## tungsten disulphide (WS2) (P6_3/mmc), 2D form, 1 layer thick
HSE06@PBE results
calculated smallest direct gap: 2.446 eV
measured: bulk WS2 (P63/mmc): smallest direct gap = 1.97 eV (spectroscopic ellipsometry)

## Ir2PdNi3Si3 (Amm2)
DFT-r2SCAN results
density: 11.28 g/cm³
mean distance to the nearest neighbour: 2.309 Å
lattice constant a: 3.628 Å
lattice constant b: 10.59 Å
lattice constant c: 5.758 Å
mean distance from Pd to its 11 nearest neighbours: 2.660 Å

## 3C-silicon carbide, (110) face, 15.4 Å layer with hydrogen surface passivation
HSE06+D3(BJ) results
calculated smallest direct gap: 2.628 eV
measured: bulk SiC (cubic, F-43m): smallest direct gap = 6.0 eV (300 K)

## stishovite (silicon dioxide) (P4_2/mnm), (100) face, 12.6 Å thick film
SevenNet-0 (machine-learned potential) results
surface energy: 1.0 J/m²
measured: SiO2 (amorphous): mean surface energy = 0.26 J/m² (296 K, total surface energy (enthalpy), heat of solution)

## TiRuTe (F-43m), (110) face, 8.6 Å thick film
DFT-r2SCAN results
ionization energy: 4.1 eV

## calcite-type gallium borate
DFT-r2SCAN results
calculated widest gap near the Fermi level: 5.034 eV
calculated gap between filled and empty levels: 5.034 eV

## HfSnS2Se2 (Pm), 2D form, 2-layer
PBE+D3(BJ) results
mean distance to the nearest neighbour: 2.579 Å
height between the outermost atoms: 9.150 Å
mean spacing of the layers: 6.042 Å

## trirutile cobalt tantalate, (001) face, 18.0 Å thick film
DFT-HSE06 results
ionization energy: 7.4 eV

## zinc-blende cadmium sulphide, (110) face, 14.4 Å thick film
DFT-PBE results
ionization energy: 6.0 eV
measured: CdS (phase not stated): ionisation energy = 6.7 eV (single crystal, (110) face, 1x1 surface)

## Ti3Cr2N5 (R-3m), carbon replacing nitrogen (next to 6 Ti), 6.67% C doping
vdW-DF2 results
remark: not the ground state
density of states within about 0.4 eV of the Fermi level: 0.394 states/eV per atom
spin polarisation near the Fermi level: 8.43 %
net spin moment of the cell: 15.13 μB
largest spin moment on one atom: 2.509 μB

## aluminium niobate (AlNbO4) (I-4m2), neutral aluminum-on-niobium antisite, cell size N_atoms = 30
DFT-PBEsol results
net spin moment of the cell: 2 μB
largest spin moment on one atom: 0.301 μB

## WMoSi4 (Imma), (110) face, 7.8 Å thick film
SevenNet-0 (machine-learned potential) results
surface energy: 1.7 J/m²

## titanium orthosilicate (TiSiO4) (P2_1)
DFT-PBEsol results
formation energy: -2.9 eV per atom

## 1T-chromium ditelluride (P-3m1), 2D form, 1 layer thick
SevenNet-l3i5 (machine-learned potential) results
remark: doubtful: it includes the strain energy of another functional's geometry
formation energy: -0.2 eV per atom

## MgPb2 (P-6m2), antimony replacing lead (next to 6 Mg and 6 Pb), 1 in every 16 substituted
DFT (LDA) results
substitution energy: 0.1 eV

## Sn3GeSe8 (P2/m), sheet, 2 layers
PBE+D3(BJ) results
ionization energy: 5.8 eV

## Fe2CoNi (P4/mmm)
MACE-MPA-0 (machine-learned potential) results
volume: 12 Å³ per atom

## CdZnIn4O8 (I-4m2), hydrogen replacing oxygen (next to 3 In and 1 Zn), 1 in every 16 substituted
PBEsol+D3(BJ) results
remark: doubtful: it includes the strain energy of another functional's geometry
substitution energy: 4.2 eV

## LiBC5 (Amm2), neutral vacant carbon site (site 3 of 3), 28-atom host supercell, chemical potentials taken from the elemental phases
DFT-PBEsol results
remark: doubtful: it includes the strain energy of another functional's geometry
formation energy: 5.5 eV

## YSc7In4N12 (I4mm)
DFT-PBEsol results
remark: doubtful
hole mass (harmonic mean over directions): 0.376 m_e

## NaLiI6O16 (P-4)
SevenNet-0 (machine-learned potential) results
shear modulus (Hill average): 6.54 GPa
Young's modulus (Hill average): 17.68 GPa
elastic constant C11: 25.51 GPa
elastic constant C12: 20.58 GPa
elastic constant C13: 12.53 GPa
elastic constant C33: 35.75 GPa

## In3Al3P3SbAs2 (P31m)
PET-OMat-S (machine-learned potential) results
bulk modulus: 58 GPa

## Y2Sc3N5 (Immm)
PET-OMat-S (machine-learned potential) results
bulk modulus: 174 GPa

## niobium iron antimonide half-Heusler, (110) face, 16.8 Å thick film
DFT-PBE results
remark: doubtful
work function: 4.1 eV

## GaAl2Sb2As (Imm2), (100) surface, 8.6 Å film
DFT-PBE results
surface energy: 0.5 J/m²

## InGa2Al3N6 (P3m1), neutral vacant gallium site (site 1 of 2), cell size N_atoms = 48
DFT-PBE results
mean outward shift of the defect site's first shell of neighbours: 0.192 Å
largest shift of a host atom: 0.213 Å

## CoNi3Si8 (Cmmm), arsenic replacing silicon (next to 2 Co, 2 Ni and 6 Si), 6.25% As doping
DFT-r2SCAN results
density of states within about 0.4 eV of the Fermi level: 0.216 states/eV per atom

## calcium cyanamide (CaCN2) (R-3m), (11-20) face, 5.6 Å thick film
SevenNet-0 (machine-learned potential) results
surface energy: 0.6 J/m²

## Mg3NiF8 (P2/m)
revPBE results
formation energy: -3.2 eV per atom

## Nb6AsP5 (C2), neutral arsenic-on-phosphorus antisite (site 2 of 3), 36-atom host supercell, chemical potentials taken from the elemental phases
DFT-r2SCAN results
remark: doubtful: it includes the strain energy of another functional's geometry
formation energy: 0.6 eV

## CdCu2SiSe4 (Pmn2_1)
DFT-HSE06 results
calculated band gap: 1.6 eV

## Ga3P2As (Imm2), (010) face, 11.7 Å thick film
HSE06@PBE results
ionization energy: 5.5 eV